[r2SCAN meta-GGA] monoclinic Li₂Nb₂SeS₅ [Cm, no. 8]: volume = 18 Å³/atom
[HSE06 hybrid DFT] tetragonal CuHf₂Sb₃ [P4̄m2, no. 115]: calculated band gap = 0.0 eV
[DFT (PBEsol)] orthorhombic BaPbTi₂O₆ [Amm2, no. 38], pressurized to 5 GPa: longest distance from Ti to its first shell of neighbours = 2.061 Å, change in volume = -3.536 %
[MACE-MPA-0 (machine-learned potential)] cubic YDS [Fd3̄m, no. 227]: shear modulus (Hill average) = 118.8 GPa, Young's modulus (Hill average) = 302.9 GPa, elastic constant C11 = 406.9 GPa, elastic constant C12 = 133.2 GPa, elastic constant C44 = 108.1 GPa, Poisson's ratio (Hill average) = 0.275; vs measured: Y2Si2O7 (C2/m): shear modulus 65 GPa, Poisson's ratio 0.32; Y2Si2O7 (beta (type C), C2/m): Young's modulus 188 GPa (ceramic, 300 K, nanoindentation)
[r2SCAN meta-GGA] tetragonal Gd₂Cu₂In [P4/mbm, no. 127]: volume = 22 Å³/atom
[r2SCAN meta-GGA] tetragonal Sr₃Fe₂O₄Br₂ [I4/mmm, no. 139], in the Sr₃Fe₂O₄Cl₂ lattice: mean distance to the nearest neighbour = 2.364 Å, mean distance from the Br site to its 14 nearest neighbours = 3.346 Å
[r2SCAN meta-GGA] CdTiSeO6 [P-31c]: energy of formation = -1.7 eV/atom
[DFT (PBEsol)] RbNaGeF6 [P312]: density = 3.140 g/cm³, mean distance to the nearest neighbour = 1.983 Å, lattice constant a = 5.632 Å, lattice constant c = 5.680 Å, mean distance from the Na site to its 6 nearest neighbours = 2.303 Å
[DFT (PBEsol)] La3POS2 [C2/m]: calculated smallest direct gap = 0.785 eV
[r2SCAN+rVV10] tetragonal Mg₂Ge₅ZnO₈ [P4mm, no. 99], pressurized to 2 GPa: onset of strong absorption (10 per μm) = 2.952 eV, reflectance at 589 nm = 21.81 %, refractive index at 589 nm = 2.743, refractive index at 193 nm = 1.679, extinction coefficient at 193 nm = 1.310
[PBEsol+DMFT] orthorhombic Fe₂Ni [Immm, no. 71], (010) in-plane biaxial strain of +2%, no out-of-plane cell relaxation: calculated band gap = 0.0 eV
[HSE06 hybrid DFT] tetragonal Li₄OBr₂ [I4/mmm, no. 139], (110) in-plane biaxial strain of +2%, no out-of-plane cell relaxation (remark: doubtful): hole mass (harmonic mean over directions) = 2.193 m_e
[r2SCAN meta-GGA] ZrTiIr4Cu2 [P4/mmm], at 4 GPa: change in volume = -1.553 %
[r2SCAN meta-GGA] orthorhombic ordered Zr₀.₇₅Ti₀.₂₅Se₂ [Cmmm, no. 65], +3% [010] uniaxial strain: volume = 26 Å³/atom
[r2SCAN meta-GGA] monoclinic InGaB₄As₆ [Cm, no. 8], -2% [001] uniaxial strain: energy relative to the unstrained cell = 4.465 meV/atom, uniaxial stress, positive in tension = -4.177 GPa
[PET-OMAD-S+D3(BJ) (machine-learned potential)] orthorhombic ordered Mg₀.₅Zn₀.₅S [Pmc2₁, no. 26], -2.4% [010] uniaxial strain: energy relative to the unstrained cell = 2.309 meV/atom, uniaxial stress, positive in tension = -1.475 GPa
[r2SCAN meta-GGA] cubic Pb₂SnTiO₆ [Fm3̄m, no. 225], under biaxial strain of +1.5% in the (001) plane: volume = 13 Å³/atom
[HSE06 hybrid DFT] Ba2OsN2 [I4/mmm]: calculated smallest direct gap = 1.011 eV
[HSE06 hybrid DFT] tetragonal FeNiAl₂ [P4/mmm, no. 123]: energy of formation = -0.3 eV/atom; vs measured: AlFe0.5Ni0.5 (alloy, Pm-3m): formation enthalpy -89 kJ/mol (high-temperature direct synthesis calorimetry)
[MACE-MPA-0 (machine-learned potential)] hexagonal PuRu₂ [P6₃/mmc, no. 194]: elastic constant C44 = 19.23 GPa, Poisson's ratio (Hill average) = 0.429
[HSE12] tetragonal Hf₂AuAl [I4/mmm, no. 139]: calculated band gap = 0.0 eV
[r2SCAN+D4] C4H4N8 [P21/c], at 1 GPa: calculated smallest direct gap = 2.506 eV
[DFT-LDA] orthorhombic Sn₂Pb₂GeSTe₄ [Imm2, no. 44], under biaxial strain of -1% in the (001) plane: calculated band gap = 0.5 eV
[r2SCAN+D3(BJ)] ScSbTe3 [Cmc21]: calculated band gap = 0.8 eV
[M06-SX] trigonal Ba₃Mg₄Zn₂Sb₆ [P31m, no. 157], -0.8% [112̄0] uniaxial strain: calculated smallest direct gap = 1.293 eV
[mTASK] orthorhombic ordered Sr₀.₇₅Ca₀.₂₅O [Cmmm, no. 65]: calculated band gap = 5.4 eV
[HSE06 hybrid DFT] rhombohedral Ag₄Co₃IrTe₈ [R3̄m, no. 166] (remark: doubtful): calculated band gap = 0.2 eV
[HSE06 hybrid DFT] AgInS2 [R-3m], at 4 GPa: lattice constant a = 3.728 Å, lattice constant c = 19.04 Å, density = 6.236 g/cm³, mean distance to the nearest neighbour = 2.642 Å, shortest distance from S to its first shell of neighbours = 2.609 Å, longest distance from S to its first shell of neighbours = 2.742 Å; vs measured: AgInS2 (chalcopyrite, I-42d) at ambient pressure: density 5 g/cm³ (low-temperature form); AgInS2 (R-3m) at ambient pressure: a = 3.772, c = 19.349 Å (293 K, synchrotron powder X-ray diffraction)
[r2SCAN+D3(BJ)] trigonal TiNb₃S₈ [P3̄m1, no. 164], under biaxial strain of -3% in the (0001) plane: strain normal to the (0001) plane = 1.234 %
[r2SCAN meta-GGA] tetragonal TaNb₆ [I4/mmm, no. 139], under biaxial strain of +1.6% in the (001) plane: lattice constant a = 3.356 Å, lattice constant c = 22.72 Å, density = 9.586 g/cm³, mean distance to the nearest neighbour = 2.872 Å, shortest distance from Ta to its first shell of neighbours = 2.879 Å, longest distance from Ta to its first shell of neighbours = 2.879 Å
[DFT-LDA] plutonium triiodide, sheet (remark: doubtful): density of states within about 0.2 eV of the Fermi level = 2.661 states/eV per atom, spin polarisation near the Fermi level = 100 %
[HSE12s] tetragonal VHfS₄ [I4̄, no. 82], spins antiparallel between neighbouring (001) planes: largest spin moment on one atom = 1.089 μB